Computed values

## BaSrZr2O6 (P4/mmm), at 12 gigapascals
PBE results
me*: 0.44 m_e

## ScCuTe2 (P3m1)
PBE results
bulk modulus: 55 GPa

## ordered Mo0.75W0.25Se2 (Imm2), +3.6% biaxial (010) strain at constant perpendicular cell length
PBE+D3(BJ) results
average nearest-neighbor distance: 2.555 angstrom
shortest Se nearest-neighbour distance: 2.552 angstrom
maximum first-shell bond length around selenium: 2.563 angstrom

## yttrium monoaluminate (YAlO3) (P3m1)
SevenNet-l3i5 (machine-learned potential) results
VRH shear modulus G: 40.53 GPa
aggregate Young's modulus Y (VRH): 104.7 GPa
elastic stiffness constant C11: 248.1 GPa
elastic stiffness constant C12: 114.2 GPa
elastic stiffness constant C13: 49.61 GPa
elastic stiffness constant C33: 59.24 GPa

## ordered Sn0.5Ge0.5Te, two-dimensional crystal, strained +1% along both in-plane axes
PBEsol results
remark: doubtful
VBM depth below vacuum: 4.09 eV

## Ga2ScAlO6 (P4/mmm)
PBE results
average volume per atom: 11.8 Å3/atom

## zinc-blende aluminium arsenide (F-43m), +1.5% biaxial (001) strain at constant perpendicular cell length
PBE results
remark: without LO-TO splitting
highest Γ-point phonon frequency: 334 cm⁻¹
measured: unstrained AlAs (zinc blende, F-43m): highest zone-centre phonon = 363 cm⁻¹ (Raman)

## ordered Hf0.75Zr0.25O2 (P1)
SevenNet-l3i5 (machine-learned potential) results
lowest zone-center optical phonon frequency (negative if imaginary): 107.0 cm⁻¹

## LuInN2 (P3m1), lattice fixed to that of ScInN2
HSE06 results
theoretical band gap: 2.33 eV

## Hf2ZrRuN4 (Pmmm), biaxial ε∥ = +1.6%, (001) plane
PBE results
mean density of states in a window of roughly ±0.2 eV centred on EF: 0.347 states/eV per atom
E_strained − E_unstrained: 8.419 meV/atom
mean in-plane stress (negative in compression): 7.377 GPa

## TlInZr2O6 (Amm2)
PBEsol results
theoretical band gap: 2.78 eV

## ordered Ga0.8Al0.2P (Cm)
HSE06@PBE results
theoretical band gap: 2.30 eV

## ordered TiSi0.5Ge1.5 (C222), biaxial ε∥ = +1%, (001) plane
PBE results
remark: doubtful: the average over energy may be far from the value at the Fermi level itself, and can even change the other way
mean density of states in a window of roughly ±0.4 eV centred on EF: 0.356 states/eV per atom

## La2Co12P7 (P-6)
PBE results
magnetic moment per atom: 0.25 μB per atom

## SnSi3O8 (P2/m), +1.6% biaxial strain in the (001) plane
PBE results
me*: 0.40 m_e

## GeSi2N4 (P2_1/m), biaxial ε∥ = +1%, (010) plane
PBEsol results
theoretical band gap: 3.49 eV

## Ruddlesden-Popper Sr2SnO4 (I4/mmm), +1% biaxial strain in the (001) plane, other dimensions held
PBEsol results
average nearest-neighbor distance: 2.151 angstrom
shortest Sr nearest-neighbour distance: 2.389 angstrom
maximum first-shell bond length around strontium: 2.389 angstrom

## ordered Cd0.25Zn0.75O (R3m), +1.5% biaxial (0001) strain at constant perpendicular cell length
PBEsol results
average nearest-neighbor distance: 2.001 angstrom
shortest O nearest-neighbour distance: 1.955 angstrom
maximum first-shell bond length around oxygen: 2.218 angstrom

## Zr3Ge3N8 (R3)
PBEsol results
remark: doubtful
mh* (harmonic average over directions): 2.445 m_e

## cubic strontium titanium oxide (Pm-3m), +4.5% biaxial (001) strain at constant perpendicular cell length
LDA results
E_strained − E_unstrained: 61.89 meV/atom
mean in-plane stress (negative in compression): 16.97 GPa

## Ni4TiPbO8 (F-43m)
r²SCAN results
remark: not the ground state
magnetic moment per atom: 0.57 μB per atom

## ordered Sn0.25Ge0.625Si0.125 (Ama2)
LDA results
average volume per atom: 24.9 Å3/atom

## TiNbRu4 (F-43m), on the lattice of TiNbCo4
PBE results
mean density of states in a window of roughly ±0.2 eV centred on EF: 0.784 states/eV per atom

## BaCaNb2O6 (P4/mmm), -3% biaxial strain in the (001) plane, other dimensions held
PBEsol results
mean density of states in a window of roughly ±0.2 eV centred on EF: 0.235 states/eV per atom
E_strained − E_unstrained: 37.93 meV/atom
mean in-plane stress (negative in compression): -16.68 GPa

## cubic Laves phase HfZn2
PBE results
remark: without LO-TO splitting
highest Γ-point phonon frequency: 276 cm⁻¹

## Ga2BN3 (R3)
PBEsol results
mh* (harmonic average over directions): 0.618 m_e

## SnWO5 (Pm), biaxial ε∥ = +0.75%, (010) plane
PBE0@PBE results
theoretical min. direct gap: 3.636 eV

## ordered InP0.5Sb0.5 (P3m1)
PBE results
unit cell dimension a: 4.440 angstrom
lattice parameter c: 7.331 angstrom
calculated density: 5.073 g/cm3
average nearest-neighbor distance: 2.662 angstrom
shortest Sb nearest-neighbour distance: 2.795 angstrom
maximum first-shell bond length around antimony: 2.871 angstrom

## WMo3S7Te (P3m1), biaxial ε∥ = +1%, (0001) plane
GFN1-xTB (tight binding) results
average volume per atom: 18.0 Å3/atom

## Ag2CuSn (Pmm2)
PET-OMAD-S (machine-learned potential) results
bulk modulus: 102 GPa

## Eu3Co3Ga (Cmcm)
PBE+U results
unit cell dimension a: 4.330 angstrom
b-axis lattice constant: 10.95 angstrom
lattice parameter c: 12.92 angstrom

## Sc3YAl2N6 (Cm)
PBEsol results
mh* (harmonic average over directions): 0.645 m_e